Crystal & Space group & Case & Theory & Remark & Result & expt. \\
\hline
Ta$_2$W$_3$C$_5$ & #187 & - & SevenNet-0 (machine-learned potential) & - & mean atomic volume 11.1 Å³/atom & - \\
Pb$_2$Ca$_6$NF & #225 & - & HSE06 & - & formation energy -1.27 eV per atom & - \\
KNa2Au3SbP & R3m & - & r2SCAN & - & formation energy -0.50 eV per atom & - \\
Hg3In3As2PSe3 & Cm & - & AM05 & doubtful: it includes the strain energy of another functional's geometry & formation energy -0.24 eV per atom & - \\
AlInS$_2$ & #46 & - & r2SCAN & - & orientationally averaged electronic relative permittivity ε$_r$,∞ 7.227; isotropically averaged refractive index n(λ → ∞) 2.688 & - \\
GaB$_2$N$_2$P & #119 & - & PET-OMat-S (machine-learned potential) & doubtful & mean phonon thermal conductivity κ$_{ph}$ at a temperature of 300 K 30.34 W/mK; κ$_L$ perpendicular to c at 300 K 34.67 W/mK; lattice thermal conductivity parallel to c (300 K) 21.66 W/mK; average κ$_L$ at 300 K (isotopically pure) 31.59 W/mK & - \\
Sn$_3$Pb$_3$Se$_2$Te$_4$ & #12 & - & r2SCAN & - & lowest optical phonon frequency at Γ (imaginary shown as negative) -34.71 cm⁻¹ & - \\
LaScGa2 & P4/mmm & +0.5% uniaxial strain along [001] & r2SCAN & - & mean atomic volume 22.5 Å³/atom & - \\
BiK$_2$CsF$_6$ & #146 & - & GW (G0W0 from r2SCAN) & - & theoretical bandgap 7.77 eV & - \\
K$_3$Cs$_3$Br$_2$ClI$_3$ & #8 & - & r2SCAN & - & electron effective mass m* 0.38 mₑ & - \\
beta-TeO$_3$ & - & -2% biaxial strain parallel to (0001) & PET-MAD-S 1.6+D3(BJ) (machine-learned potential) & - & mean atomic volume 11.1 Å³/atom & unstrained TeO3 (R-3c): volume = 11.35 Å³/atom (diffraction) \\
Zn$_6$S$_5$Se & #12 & - & r2SCAN & - & mean atomic volume 16.6 Å³/atom & - \\
Ni$_5$Nb & #65 & - & optB86b-vdW & - & electronic DOS in a window of about ±0.2 eV centered on the Fermi energy 0.846 states/eV per atom & - \\
ZnCaOSe & #186 & - & TM & - & formation energy -1.81 eV per atom & - \\
PdV$_6$Si & #200 & - & PBEsol & - & compression modulus 213 GPa & - \\
AlYSi$_2$O$_7$ & #5 & - & PBEsol & - & electron effective mass m* 0.48 mₑ & - \\
Al$_2$InN$_3$ & #44 & +1.2% biaxial strain parallel to (001) & PET-MAD-S 1.6 (machine-learned potential) & - & E(ε) − E(0) 2.600 meV per atom; mean in-plane stress (negative in compression) 2.871 GPa & - \\
Pb$_5$S$_4$Te & #12 & - & HSE06 & doubtful & orientationally averaged effective hole mass (harmonic average) 0.154 mₑ & - \\
Ag2HgPbS2Se2 & Fmm2 & - & PBEsol & - & compression modulus 55 GPa & - \\
GeNb$_2$GaSb$_2$ & #115 & - & PET-OMat-S (machine-learned potential) & - & mean atomic volume 19.5 Å³/atom & - \\
GaAl4PAs4 & Imm2 & at 3 GPa & LDA & - & theoretical bandgap 1.39 eV & - \\
K3LuNb2O8 & P-3m1 & - & r2SCAN & - & mean atomic volume 17.1 Å³/atom & - \\
Lu2Pt2Al & C2/m & - & MS-B86bl & - & theoretical bandgap 0.00 eV & - \\
SnLiRbCl$_6$ & #149 & at 1 GPa & r2SCAN & without LO-TO splitting & highest Γ-point phonon frequency 329 cm⁻¹ & - \\